First-principles data

Q: What does DFT (r2SCAN) give for orthorhombic Y2Ir2Zn (space group Immm, #71)?
A: The V/N is 19.9 A^3/atom.

Task: estimate the DFT (r2SCAN) result for orthorhombic Cd3Hg2S4Te (space group Imm2, #44) ((100)-plane biaxial strain: -3%).
Answer: V/N 26.6 A^3/atom

Q: What does mBEEF give for tetragonal Sr4PbTe5 (space group I4/m, #87)?
A: The V/N is 37.8 A^3/atom.

Q: What does MACE-MPA-0 (machine-learned potential) give for tetragonal CaMg2Pd3 (space group P4/mmm, #123)?
A: The V/N is 18.0 A^3/atom.

Task: estimate the DFT (r2SCAN) result for NaAg3ZrSe4 (space group P-43m) (+1% biaxial strain in the (111) plane).
Answer: V/N 28.2 A^3/atom

Q: What does DFT-LDA give for AgPbP (space group R3m)?
A: The V/N is 27.7 A^3/atom.

Task: estimate the SevenNet-0 (machine-learned potential) result for cubic MgHf3N (space group Pm-3m, #221).
Answer: V/N 18.4 A^3/atom

Q: What does DFT-LDA give for rhombohedral La2CaSnO6 (space group R-3, #148)?
A: The V/N is 13.9 A^3/atom.

Q: What does PET-OMat-S (machine-learned potential) give for cubic Ba3Sr (space group Fm-3m, #225)?
A: The V/N is 61.0 A^3/atom.

Experiment gives unstrained MgAgSb (I-4c2) a volume of 22.27 Å³/atom (diffraction).
Task: estimate the CHGNet 0.3.0 (machine-learned potential) result for beta-magnesium silver antimonide ((100)-plane biaxial strain: +0.75%).
Answer: V/N 22.9 A^3/atom

Task: estimate the vdW-DF3-opt2 result for trigonal BiSF (space group P3m1, #156).
Answer: V/N 20.5 A^3/atom

Q: What does mBEEF give for Al5P2AsN2 (space group I-4m2)?
A: The V/N is 15.9 A^3/atom.

When unstrained CuAlSe2 (I-42d) is measured, the volume is 21.54 Å³/atom (diffraction).
Task: estimate the DFT (r2SCAN) result for tetragonal copper aluminum diselenide (space group P42/m, #84) ((001)-plane biaxial strain: +2.25%).
Answer: V/N 27.5 A^3/atom

Q: What does hybrid DFT (HSE06) give for triclinic Ag2HgSnS2TeSe (space group P1, #1)?
A: The V/N is 27.8 A^3/atom.

Task: estimate the PET-OMat-S (machine-learned potential) result for monoclinic Cu2CdSiS2Te2 (space group C2, #5) (-2% [001] uniaxial strain).
Answer: V/N 23.6 A^3/atom

Experimentally, RuZr (Pm-3m) has a volume of 17.16 Å³/atom (diffraction).
Task: estimate the rev-vdW-DF2 result for B2 RuZr (space group Pm-3m, #221).
Answer: V/N 17.2 A^3/atom

Experiment gives Ni (Fm-3m) a volume of 10.94 Å³/atom (diffraction).
Task: estimate the DFT (PBEsol) result for hcp nickel (space group P63/mmc, #194).
Answer: V/N 10.4 A^3/atom

Task: estimate the HISS result for rhombohedral In5N3Sb2 (space group R-3m, #166).
Answer: V/N 18.1 A^3/atom

Task: estimate the DFT (PBEsol) result for Y2CuAgSn (space group Amm2) (at 2 GPa).
Answer: V/N 21.2 A^3/atom

Task: estimate the r2SCAN+rVV10 result for tetragonal ZrNi5As (space group P4/mmm, #123).
Answer: V/N 13.0 A^3/atom

Task: estimate the r2SCAN+SOC result for Rb2MgCdF6 (space group Fm-3m) (+2.25% biaxial strain in the (001) plane).
Answer: V/N 15.6 A^3/atom

Task: estimate the HSE06+D3 result for F (space group Cmce) (at 3 GPa).
Answer: V/N 12.4 A^3/atom

Task: estimate the HISS result for orthorhombic NaLiPd3O4 (space group Imm2, #44).
Answer: V/N 11.8 A^3/atom

Q: What does HSE03 give for hexagonal ZrNi2Cd3 (space group P6/mmm, #191)?
A: The V/N is 17.9 A^3/atom.

Q: What does DFT (r2SCAN) give for LaYO4 (space group Cm)?
A: The V/N is 14.1 A^3/atom.

Task: estimate the PET-OMat-S (machine-learned potential) result for trigonal Ga5AlPN5 (space group P3m1, #156).
Answer: V/N 12.8 A^3/atom

Experimentally, unstrained Ba2Bi3 (Immm) has a volume of 38.43 Å³/atom (293 K, diffraction).
Task: estimate the DFT (r2SCAN) result for orthorhombic Ba2Bi3 (space group Immm, #71) ((001)-plane biaxial strain: -1%).
Answer: V/N 38.8 A^3/atom

Task: estimate the DFT (r2SCAN) result for Cu2HgSiSSe3 (space group Cm).
Answer: V/N 21.6 A^3/atom

Q: What does PET-OMat-S (machine-learned potential) give for monoclinic Au2AsPO8 (space group C2, #5) (+1.2% [010] uniaxial strain) (remark: doubtful: it relaxed to a cell whose proportions differ from the given one's by over 8%)?
A: The V/N is 16.1 A^3/atom.

Task: estimate the DFT-LDA result for rhombohedral Mg2HgZn2Te5 (space group R3m, #160) (under an applied pressure of 2 GPa).
Answer: V/N 30.0 A^3/atom

Task: estimate the HSEsol result for cubic CdRh2 (space group Fd-3m, #227).
Answer: V/N 15.6 A^3/atom

Task: estimate the DFT (PBEsol) result for Au3GeBi2 (space group I4/mmm).
Answer: V/N 23.0 A^3/atom